First-principles data

Q: What does DFT (r2SCAN) give for Ca3Si4 (Immm)?
A: The formation energy is -0.5 eV/atom.
Experimentally, Ca3Si4 (P63/m) has a formation enthalpy of -284.2 kJ/mol (powder, 298 K, Knudsen effusion mass spectrometry and microbalance).

Q: What does r2SCAN+rVV10 give for a (011)-oriented surface of TiHfO4 (No. 18) (remark: perhaps lowered by a distortion)?
A: The surface energy is 1.5 J/m2.

Q: What does DFT (r2SCAN) give for VLa3Si6O18 (No. 1)?
A: The formation energy is -3.2 eV/atom.

Q: What does HSE06 (on a learned potential's structures, which DFT didn't relax again where its forces were small, with any size correction from that potential's own relaxations, and in HSE06's lattice) give for Ga2MgGeN4 (No. 121)?
A: The migration barrier for interstitial Cu along the easiest path, by HSE06 is 1.058 eV.

Task: estimate the r2SCAN+rVV10 result for Zn2Ag13 (No. 12).
Answer: net magnetic moment 0.0 μB/atom

Task: estimate the hybrid DFT (HSE06) result for WLa3Si6O18 (No. 143).
Answer: theoretical least direct gap 2.51 eV

Task: estimate the G0W0 from r2SCAN, with spin-orbit coupling where it matters, at 300 K result for BaTe2 (No. 140) (start: r²SCAN, carriers: electrons).
Answer: density-of-states mass of the electrons by G0W0 1.82 mₑ

Q: What does DFT (r2SCAN) give for Sc6MnSb2 (P-62m)?
A: The density is 4.59 g/cm³, the energy above competing phases is -22 meV/atom, the cohesive energy is 4.25 eV/atom and the states at Fermi level is 0.47 per eV per atom.

Q: What does DFT (r2SCAN) give for Zn4Ba3 (No. 63)?
A: The bulk modulus is 21 GPa.

Task: estimate the band alignment in G0W0 (on r2SCAN's bands) result for the (100) surface of Sr2CaWO6 (I4/m) (remark: about 0.5 eV less on a face of like energy; the crystal distorts in a learned potential).
Answer: ionisation energy by G0W0 7.61 eV and electron affinity by G0W0 2.49 eV

Q: What does DFT (r2SCAN) give for Mn2Fe3Al4 (I4/mmm)?
A: The surface energy of the lowest termination of the easiest face is 2.11 J/m² and the work function of the lowest termination of the easiest face is 4.52 eV.

Task: estimate the DFT (r2SCAN) result for NaBaIrH6 (F-43m).
Answer: shear modulus 16 GPa and Young's modulus 41 GPa

Q: What does DFT (r2SCAN) give for rammelsbergite (NiAs2) (Pnnm)?
A: The theoretical band gap is 0.0 eV.
In the lab, it shows a band gap of 0.05 eV (β, rammelsbergite, marcasite type, ceramic, thermal gap, approximate, from data at 400-500 K, resistivity vs temperature).

Q: What does TDDFT on the F centre (PBE0, in an embedded cluster) give for K2NiF4-type MgRb2F4?
A: The mean energy of the F centre's absorption band by TDDFT is 3.45 eV, the photon energy of the lowest part of the F centre's band by TDDFT is 3.388 eV and the splitting of the F centre's band by TDDFT is 0.17 eV.

Task: estimate the hybrid DFT (HSE06) result for B20 RuSi.
Answer: theoretical least direct gap 0.83 eV
When it is measured, the band gap is 0.26 eV (electrical transport).

Task: estimate the hybrid DFT (HSE06) result for a neutral vacancy on the O sublattice in AgLiO (No. 139) (at the O-rich extreme).
Answer: formation energy 2.7 eV

Q: What does DFT (r2SCAN) give for CoNb3 (No. 223)?
A: The shear modulus is 82 GPa and the Young's modulus is 216 GPa.

Q: What does r2SCAN+rVV10 give for Zr2Ta3Ge4 (P21/c)?
A: The formation energy is -0.7 eV/atom.

Q: What does the study of adsorption in HSE06+D4 (starting from r2SCAN's structures) give for a (001)-oriented surface of GaCuNb (No. 38) (remark: on one of two sides that nearly tie)?
A: The adsorption energy of S by HSE06+D4 is -2.84 eV.

Task: estimate the DFT (r2SCAN) result for the (101) surface of LaNi2SnSb (P4/nmm) (no spin).
Answer: work function 3.2 eV

Q: What does a search for surface states (r2SCAN+rVV10) give for B3 AlAs?
A: The theoretical reach of empty surface states into the gap is 0.47 eV, the theoretical reach of filled surface states into the gap is 0.00 eV and the theoretical part of the gap that surface states fill is 0.47 eV.

Q: What does DFT-PBEsol give for a (0001)-oriented surface of corundum-type Ga2O3?
A: The ionization energy is 6.9 eV.

Task: estimate the DFT (r2SCAN) result for a (11-20)-oriented surface of Sn4Zr5 (No. 193).
Answer: work function 4.0 eV

Task: estimate the DFT (r2SCAN) result for a (10-1)-oriented surface of La4Sb3S (No. 13).
Answer: adsorption energy of NH2 by r2SCAN -0.63 eV